First-principles data

compound & symmetry & case & theory & remark & result & experiment \\
\hline
GeSi$_{14}$C & P3m1 & -0.8% strain applied along the [11-20] axis & DFT-PBEsol & - & strain-induced change in total energy 0.505 meV atom⁻¹; applied uniaxial stress (σ > 0 for tension) -1.114 GPa & - \\
HgSb$_{3}$ & Pm-3m & same cell size and shape as HgBi$_{3}$ & DFT-PBE & - & mean density of states in a window of roughly ±0.2 eV centred on E$_{F}$ 0.764 states/eV per atom & - \\
Ta$_{2}$V$_{2}$C$_{3}$Si & R3m & - & PET-OMAD-S (machine-learned potential) & - & lowest zone-centre optic mode frequency (negative when imaginary) 74.86 cm⁻¹ & - \\
CaMgNH & I4$_{1}$md & ε$_{biax}$ = -1.5% in the (100) plane & DFT-PBE & - & calculated smallest valence-to-conduction band gap at the same k-point 1.632 eV & - \\
SnSi3Ge4 & P-4m2 & - & MACE-MPA-0 (machine-learned potential) & - & cell volume per atom 23.3 Å³/atom & - \\
Sc$_{2}$Al$_{2}$C$_{2}$Ge & R3m & - & DFT-PBEsol & - & cell volume per atom 16.2 Å³/atom & - \\
CuAgAl$_{2}$Se$_{4}$ & I-4 & ε$_{biax}$ = +2% in the (001) plane & DFT-PBEsol & - & direction-averaged hole mass m$_{h}$ (harmonic mean) 0.348 m0; strain-induced change in total energy 3.560 meV atom⁻¹; mean in-plane stress σ$_{∥}$ (positive = tensile) 1.255 GPa & - \\
Si$_{3}$CO$_{8}$ & C2 & - & MACE-MPA-0 (machine-learned potential) & without LO-TO splitting & ω$_{max}$(Γ) 1160 cm⁻¹ & - \\
galena (lead sulfide) & Fm-3m & - & CHGNet 0.3.0 (machine-learned potential) & - & elastic modulus C$_{11}$ 37.49 GPa; elastic modulus C$_{12}$ 40.90 GPa; elastic modulus C$_{44}$ 5.89 GPa & C11 = 127 GPa (rock salt, 300 K), C12 = 29.8 GPa (300 K), C44 = 24.8 GPa (cubic) \\
Sn$_{3}$Si$_{5}$C$_{4}$Ge$_{4}$ & P3m1 & - & PET-OMAD-S (machine-learned potential) & - & elastic modulus C$_{44}$ 45.34 GPa; ν$_{VRH}$ 0.290; empirical-model Hv 7.116 GPa; polycrystalline P-wave velocity 5.665 km s⁻¹; shear sound speed (polycrystalline) 3.080 km s⁻¹; elastic Debye temperature θ$_{D}$ 394.4 K & - \\
L10 NiFe & P4/mmm & +3% biaxial strain in the (110) plane & DFT (LDA) & - & net spin moment 1.47 μB/atom & unstrained Fe0.5Ni0.5 (alloy, Fm-3m): saturation moment per atom = 1.65 μB (magnetisation) \\
ordered Cd$_{0.5}$Hg$_{0.5}$S & P3m1 & - & DFT-PBE & - & bulk modulus B$_{0}$ 52 GPa & - \\
Cs$_{2}$LiLuCl$_{6}$ & R-3m & - & r²SCAN+rVV10 & doubtful: it includes the strain energy of another functional's geometry & enthalpy of formation -2.50 eV per atom & - \\
TiTaRuCu & F-43m & ε$_{biax}$ = -2.4% in the (001) plane & PET-OMAD-S (machine-learned potential) & - & strain-induced change in total energy -2.637 meV atom⁻¹; mean in-plane stress σ$_{∥}$ (positive = tensile) 1.242 GPa & - \\
Sb$_{2}$RuFeO$_{6}$ & Pmm2 & - & PET-OMat-S (machine-learned potential) & doubtful: it relaxed to a cell whose proportions differ from the given one's by over 8% & lowest zone-centre optic mode frequency (negative when imaginary) -144.3 cm⁻¹ & - \\
2H-silicon carbide & P6$_{3}$mc & B4-type starting model & SevenNet-l3i5+D3(BJ) (machine-learned potential) & - & cell volume per atom 10.3 Å³/atom & volume = 10.34 Å³/atom (diffraction) \\
Al6PAs2Sb3 & P3m1 & +2.25% biaxial strain in the (0001) plane, other dimensions held & PET-OMat-S (machine-learned potential) & - & lowest zone-centre optic mode frequency (negative when imaginary) 37.44 cm⁻¹ & - \\
CuCd & Pm-3m & - & AM05 & doubtful & Fermi-surface average of v$_{F}$ 13.28 10⁵ m/s & - \\
molybdenum disulfide (MoS$_{2}$) & - & two-dimensional crystal, in-plane strain: +2.4%, biaxial & MACE-MPA-0 (machine-learned potential) & - & lowest zone-centre optic mode frequency (negative when imaginary) 239.8 cm⁻¹ & - \\
cubic lanthanum aluminate & Pm-3m & - & SevenNet-l3i5 (machine-learned potential) & - & enthalpy of formation -3.31 eV per atom & LaAlO3 (perovskite, R-3c): formation enthalpy = -1801.6 kJ/mol (298 K) \\
Pb5S4Se & C2/m & - & DFT-PBE & - & lattice constant a 14.19 Å; lattice parameter b 4.277 Å; length of lattice vector c 10.48 Å; ρ$_{calc}$ 7.459 g/cm³; mean nearest-neighbour distance 3.005 Å; ∠(a, c) of the conventional cell 119.5 deg & - \\
Ge$_{2}$Sb$_{2}$SeTe$_{4}$ & Cm & - & DFT-r2SCAN & - & enthalpy of formation -0.06 eV per atom & - \\
LiGaC & F-43m & - & DFT-PBEsol & without LO-TO splitting & ω$_{max}$(Γ) 538 cm⁻¹ & - \\
HfNb5N6 & C2/m & - & RPBE & - & calculated band gap 0.00 eV & - \\
MgZn7Te8 & Pm & - & SevenNet-l3i5 (machine-learned potential) & - & bulk modulus B$_{0}$ 43 GPa & - \\
In2GaAlO6 & P-6m2 & - & SevenNet-l3i5 (machine-learned potential) & - & G$_{VRH}$ 76.44 GPa; E$_{VRH}$ 199.6 GPa; elastic modulus C$_{11}$ 259.5 GPa; elastic modulus C$_{12}$ 137.0 GPa; elastic modulus C$_{13}$ 119.3 GPa; elastic modulus C$_{33}$ 268.1 GPa & - \\
BeMgO$_{2}$ & P3m1 & - & DFT-PBE & - & ρ$_{calc}$ 2.811 g/cm³; mean nearest-neighbour distance 1.729 Å; lattice constant a 3.031 Å; length of lattice vector c 4.851 Å; average nearest-neighbor distance at the 4-coordinate Mg site 1.922 Å & - \\
AlB2-type chromium diboride & - & - & DFT-PBE & - & mean density of states in a window of roughly ±0.2 eV centred on E$_{F}$ 0.730 states/eV per atom; Fermi-surface average of v$_{F}$ 2.993 10⁵ m/s; degree of spin polarisation around E$_{F}$ 42.58 %; highest spin moment of any atom 1.133 μ_B; intraband plasma frequency ω$_{p}$ (isotropic average) 5.631 eV; Drude ħω_p (ab-plane component) 5.254 eV & ordered moment = 0.5 μB (for Cr, in a cycloidal order, by neutron scattering, on a very thin sample) \\
zirconium silicate (ZrSiO$_{4}$) & P2 & - & DFT-PBEsol & - & average nearest-neighbor distance at the 4-coordinate Zr site 1.976 Å & - \\
HfGeO4 & P-4m2 & - & GW (G₀W₀@PBE) & - & calculated smallest valence-to-conduction band gap at the same k-point 2.149 eV & - \\
TaNbC2 & P-6m2 & - & DFT-PBE & - & mean density of states in a window of roughly ±0.2 eV centred on E$_{F}$ 0.447 states/eV per atom & - \\
Cd3SnS4 & Cmmm & - & PBEsol+D3(BJ) & - & calculated band gap 0.00 eV & - \\